orthorhombic Ga1 In1 P4 Sb2 (Amm2) / LAK / density of electronic states g(E) within roughly 0.4 eV on either side of the Fermi level 0.237 states/eV per atom
rhombohedral Cd3 S1 Te3 Zn1 (R3m), biaxially strained by +3% in the (11-20) plane / PET-OMat-S+D3(BJ) (machine-learned potential) / energy relative to the unstrained structure 12.74 meV atom⁻¹ / direction-averaged in-plane stress σip (positive for tension) 2.189 GPa
ScAgHfS4 (Imma) / LDA (remark: doubtful: it includes the strain energy of another functional's geometry) / E_f -1.5 eV/atom
chalcopyrite LiInTe2 (I-42d) / HSE06 / density ρ 4.715 g/cm^3 / average nearest-neighbor distance 2.774 Å / cell parameter a 6.478 Å / lattice parameter c 12.65 Å / mean Li–neighbor distance (4 nearest neighbors) 2.765 Å; vs observed: density = 4.87 g/cm³ (tetragonal), a = 6.398, c = 12.46 Å
tetragonal Al3 Cr1 (I4/mmm) / PET-OMat-S (machine-learned potential) (remark: not the ground state) / lowest zone-center optical phonon frequency (negative if imaginary) 227.4 cm⁻¹
MgHg3S2Te2 (Pm) / r2SCAN / mean bond length between the Hg site and its 4 nearest neighbours 2.699 Å
orthorhombic Co3 Ni1 (Pmmm) / PBEsol / average volume per atom 10 A^3/atom
Ba2CrO4 (I4/mmm) / LDA+U / net magnetization 0.3 μB per atom